Tb5C2Br9 (P21/c): calculated and measured properties

Volume. Calculations give 28.26 Å³/atom with r²SCAN+rVV10. Measurements give 28.65 Å³/atom (293 K, diffraction).